Simulation summary

HSE gives La2O2(SO4) (C2/c) a lattice thermal conductivity in its best direction at 300 K by the Boltzmann equation in HSE06 of 3.74 W/(m K).
When VSi2 (P6422) is measured, the volume is 12.82 Å³/atom (diffraction). r²SCAN+rVV10 predicts that C40 VSi2 has a volume of 12.4 Å³/atom.
As measured, Fe3Al2Si3O12 (Ia-3d) has a volume of 9.51 Å³/atom (diffraction). r²SCAN+U gives Fe3Al2Si3O12 (Ia-3d) a volume of 9.6 Å³/atom.
r²SCAN, from the Fermi surface predicts that Sc2AlB2 (Cmmm) has a mean plasma frequency of 3.91 eV.